DFT results

CdBi₂ (Pa3̄, #205) / r2SCAN+rVV10 / formation energy from the elements: 0.1 eV per atom
CaAl2SiS6 (P4/ncc) / r2SCAN, harmonic / lowest zone-center optical phonon frequency from r2SCAN (imaginary modes shown as negative): 54 cm⁻¹ / highest Γ-point phonon frequency without LO-TO splitting (r2SCAN): 585 cm⁻¹ / lowest cell-doubling phonon frequency (r2SCAN, negative if imaginary): 29 cm⁻¹ / largest imaginary phonon frequency (r2SCAN, given as negative, 0 if none): 0 cm⁻¹ / r²SCAN maximum phonon frequency ω_max: 585 cm⁻¹ / avg. phonon freq. (DFT, r2SCAN): 269 cm⁻¹
Ra₂Pd₂Au (Cmmm, #65) / r2SCAN / formation energy from the elements: -0.6 eV per atom
CuCoO2 (P63/mmc), temperature: 300, mass of: Co, mass: 27.0 / Boltzmann equation in r2SCAN+U, with Co's mass set to 27 / relative coherence contribution to the lattice thermal conductivity at 300 K (BTE, r2SCAN+U, mass of one element modified): 0.11 % / τ_4ph⁻¹/τ_tot⁻¹ of heat-carrying modes (300 K, BTE, r²SCAN+U, modified mass for one element): 9.7 % / mean free path above which phonons carry half of the heat at 300 K (Boltzmann transport equation, r²SCAN+U, altered mass for one element): 132.2 nm / a-axis phonon thermal conductivity κ_ph at T = 300 K (Boltzmann transport, r2SCAN with Hubbard U, one element's mass artificially changed): 125.18 W/m·K / κ_lat,b(300 K) from r²SCAN+U BTE calculations with the mass of one atomic species changed: 125.18 W/m·K / c-axis lattice thermal conductivity at 300 K from the Boltzmann transport equation in r2SCAN+U with the atomic mass of one element modified: 104.86 W/m·K
HoMn6Ge6 (P6/mmm), (10-10) surface / r2SCAN / E_surf: 1.4 J/m²
La₂Au₃In₅ (Cmc2₁, #36) / r2SCAN / incompressibility: 78 GPa
RuP4 (P21/c) / r2SCAN / shear modulus G: 114 GPa / E-modulus: 276 GPa
PbYBiZrO6 (P4bm) / r2SCAN+rVV10 / formation energy from the elements: -2.7 eV per atom
AgAlSnSe₄ (I4̄, #82) / r2SCAN+rVV10 / incompressibility: 35 GPa
K2ZrO3 (Cmc21) / r2SCAN / calculated min. direct gap: 4.40 eV
NaGa₄F₁₂ (Im3̄, #204) / r2SCAN / theoretical density: 4.04 g cm⁻³ / cohesive energy per atom: 4.10 eV per atom / density of states at the Fermi energy: 0.061 per eV per atom
SrMgBiH (P4/nmm) / HSE06 / ω_max(Γ) in HSE06 without LO-TO splitting: 777 cm⁻¹ / band strength A of the most intense infrared absorption with the HSE06 hybrid functional: 3201 km/mol per formula unit / summed intensity of all IR-active modes per unit volume with the HSE06 hybrid functional: 70.93 km/mol per Å³ / fraction of the total IR intensity in the strongest line (HSE06): 47 %
Fe2OsBe2Si3 (P4/mmm) / r2SCAN with spin-orbit coupling / energy gap at the r²SCAN level with spin–orbit interaction: 0.00 eV
Zr₄Al₃C₆ (P6₃/mmc, #194) / Meep, on r2SCAN / extinction ratio of the wire-grid polariser at a wavelength of 248 nm: 48.7 dB / WGP transmission T (λ = 248 nm): 41 %
KNa₄Ca₄(AsO₄)₄F (P1, #1) / HSE06 / calculated E_gap: 5.7 eV
double perovskite Ba2ScTaO6 (Fm-3m) / r2SCAN / electronic part of the relative permittivity (ε_el): 4.55 / frequency of the lowest Γ-point optical mode: 112 cm⁻¹ / highest optical phonon frequency for q → 0 including the nonanalytic term: 812 cm⁻¹ / mean polar phonon frequency: 176 cm⁻¹
GaAlO₃ (Pnma, #62) / r2SCAN / optical dielectric constant calculated with r2SCAN: 3.35
Si₃P₄ (P2₁/m, #11) / r2SCAN / calculated E_gap: 1.0 eV
monoclinic wolframite-type CuWO4 (P2/c) / r2SCAN+U (remark: without LO-TO splitting) / highest phonon wavenumber at q = 0 (without LO–TO splitting): 923 cm⁻¹ [measured: CuWO4 (P-1): highest zone-centre phonon = 905.9 cm⁻¹ (single crystal, Raman scattering)]
GePoO₄ (I4₁/a, #88) / r2SCAN / calculated E_gap: 3.6 eV
NaTa₃Ir₃CuSnGeSb₂ (R3m, #160) / HSE06 / calculated E_gap: 1.1 eV
Mn5Fe2 (Cmmm) / r2SCAN / maximum on-site magnetic moment: 3.78 μ_B / magnetisation μ_0M: 0.00 T / spin polarization ratio at the Fermi energy (absolute value): 0.00 %
ScGe2SbSe5 (P3m1) / r2SCAN+rVV10 / formation energy from the elements: -0.7 eV per atom
Zn₅Ga₁₂O₂N₁₄ (Pm, #6) / Boltzmann equation in r2SCAN / off-diagonal fraction κ_OD/κ_L at 300 K (BTE, r2SCAN): 1.28 % / mean relative phonon linewidth at 300 K (r2SCAN): 0.6 %